formula & symmetry & system & method & remark & IP [eV] & lab value \\
\hline
SiGe & P$\bar{3}$m1 & (11$\bar{2}$0) surface plane, 7.9 Å film, hydrogen-capped & PBE & - & 4.77 & - \\
Ga$_3$P$_2$As & Imm2 & (0 1 0) surface plane, 17.8 Å film & PBE & - & 5.09 & - \\
Ge2N2O & Cmc21 & (010) surface, 5.8 Å film & HSE06@PBE & - & 7.28 & - \\
MoSTe & - & sheet & PBE & doubtful & 5.37 & - \\
ZrSnSe$_4$ & - & neutral $\mathrm{Se_{Sn}}$ defect in a sheet, 36-atom cell & r²SCAN & - & 6.18 & - \\
hexagonal diamond silicon & P6$_3$/mmc & (11$\bar{2}$0) surface plane, 7.6 Å film, hydrogen-capped & PBEsol & - & 4.89 & - \\
CdHgS$_2$ & P3m1 & (11$\bar{2}$0) surface plane, 6.3 Å film & PBE & - & 5.96 & - \\
lanthanum niobate & I4$_1$/a & (0 0 1) surface plane, 5.7 Å film & PBEsol & - & 6.80 & - \\
CsGaS$_2$-mC16 & C2/c & (0 0 1) surface plane, 13.8 Å film & PBE+D3(BJ) & - & 5.21 & - \\
gallium(III) phosphide & - & (1 1 0) surface plane, 9.7 Å film & HSE06 & - & 5.78 & ionisation energy = 6.01 eV ((110) face) \\
LiAlBr4 & Cmmm & (100) surface, 8.4 Å film & PW91 & - & 6.18 & - \\
silver copper sulfide & Cmcm & (1 0 0) surface plane, 5.8 Å film & LDA & - & 5.71 & - \\
Cd$_2$SSe & P3m1 & (11$\bar{2}$0) surface plane, 10.5 Å film & PBE & - & 5.84 & - \\
GeSiO$_4$ & Pmn2$_1$ & (1 0 0) surface plane, 5.6 Å film & PBEsol & - & 8.02 & - \\
InScO$_3$ & C2/m & (0 0 1) surface plane, 6.6 Å film & PBE & - & 6.42 & - \\
Ga2Al2GeO8 & C2/m & (001) surface, 22.9 Å film & PBE & - & 6.65 & - \\
galena (lead(II) sulfide) & Fm$\bar{3}$m & (0 0 1) surface plane, 12.0 Å film & PBEsol & - & 4.42 & PbS (Fm-3m): ionisation energy = 5 eV (photoemission threshold) \\
Sc$_2$InN$_3$ & Immm & (0 0 1) surface plane, 19.4 Å film & PBE & - & 3.75 & - \\
SnGe & Pmm2 & (1 0 0) surface plane, 11.0 Å film, hydrogen-capped & SCAN & - & 4.60 & - \\
In$_2$Al$_3$P$_4$As & Imm2 & (1 0 0) surface plane, 8.0 Å film & HSE06@PBE & - & 5.97 & - \\
InGaSSe & R3m & sheet, 4 layers & PBE+D3(BJ) & doubtful & 5.56 & - \\
Ca$_4$SiGe & P4/mmm & (1 0 1) surface plane, 12.3 Å film & PBEsol & - & 2.87 & - \\
zincblende gallium(III) nitride & - & (1 1 0) surface plane, 9.5 Å film & LDA & - & 6.06 & GaN (P63mc): ionisation energy = 7.5 eV (p-type; sum of electron affinity and band gap) \\
hexagonal germania & - & (0001) surface plane, 9.5 Å film & PBE+D3(BJ) & - & 8.31 & - \\